Compound, Space group, System, Functional, Remark, Calculated VBM–CBM gap [eV], experiment
ordered GaP0.5As0.5, P3m1, "(11-20) surface plane, d_slab = 7.8 Å", HSE06@PBE, -, 2.18, "bulk GaP0.5As0.5 (alloy, F-43m): band gap 2.0 eV (300 K)"
Bi2Sb2SeTe5, Pm, "sheet, 1 layer", PBE+D3(BJ), -, 0.74, -
Al3InGa2Sb6, P1, -, DFT (PBE), -, 0.37, -
wurtzite ZnSe, P63mc, "(11-20) surface, 6.0 Å film", DFT (PBE), -, 2.36, "bulk ZnSe (wurtzite, P63mc): band gap 2.8 eV (0 K, direct)"
CsCNO, Pnma, "(100) surface plane, d_slab = 7.8 Å", HSE06@PBE, -, 5.65, -
FeCuOSe, P3m1, "(11-20) surface plane, d_slab = 5.2 Å", revPBE, not the ground state; doubtful: the gap is so narrow that the bands may be crossed or inverted, 0.11, -
ordered Ga0.5Al0.5N, -, "(100)-oriented film, approximately 10 Å in thickness, {11-20}-oriented in the parent hexagonal frame, scandium in place of the outermost aluminum", DFT (PBE), -, 2.15, -
alpha-GeTe, R3m, "(11-20) surface, 10.6 Å film", PBE0@PBE, -, 1.63, bulk GeTe (R3m): optical gap 0.5 eV
Be, P63/mmc, "(11-20) surface plane, d_slab = 10.2 Å", DFT (PBEsol), -, 0.00, "bulk Be (P63/mmc): band gap 0 eV (a metal, no gap)"
monoclinic MoTe2, -, "2D slab, 2 monolayers", WC, -, 0.00, "MoTe2 (1T', P21/m): optical gap 0.06 eV (monolayer, mechanically exfoliated, approximate, FTIR absorption)"
ordered In0.4Al0.6P0.6As0.4, R3m, "(11-20) surface plane, d_slab = 4.0 Å", revPBE+D3(BJ), -, 2.03, -
NbTa2CN2, Amm2, "(010) surface plane, d_slab = 18.3 Å", r2SCAN+rVV10, -, 0.00, -
KCoMnAs2, I-4m2, "(100) surface, 5.7 Å film", PW91, -, 0.00, -
ferroelectric LiNbO3, R3c, "(11-20) surface, 5.1 Å film", PBE0@PBE, -, 6.22, bulk LiNbO3 (R3c): band gap 3.9 eV
Si3CGe2, I-4m2, "(100) surface plane, 5.5-Å-thick slab passivated with hydrogen", DFT (PBEsol), -, 0.46, -
AlGa4InN6, Cm, -, PBE0@PBE, -, 3.56, -
ordered MgSn0.5Si0.5N2, Pc, -, DFT (PBEsol), -, 2.21, -
zinc-blende ZnS, -, -, PBEsol+D3(BJ), -, 2.08, "band gap 3.54 eV (sphalerite, 298 K)"
VMgF5, C2/c, -, DFT (r2SCAN), -, 0.99, -
PtIr, Pmmn, "(010) surface plane, d_slab = 9.6 Å", DFT (PBE), -, 0.00, -
B1 CdO, -, "(001) surface plane, d_slab = 16.3 Å", DFT-LDA, -, 0.00, bulk CdO (Fm-3m): optical gap 2.3 eV
SnSb2Te4, R-3m, -, hybrid DFT (HSE06), -, 0.34, -
ordered GaTe0.5Se0.5, P-3m1, "2D slab, number of layers: 1", PBE+D3(BJ), -, 1.23, "GaTe0.5Se0.5 (alloy, monoclinic, C2/m): band gap 1.8 eV (nanostructure, photoluminescence)"
ordered InSe0.75S0.25, Pmn21, -, RPBE+D3, -, 0.60, -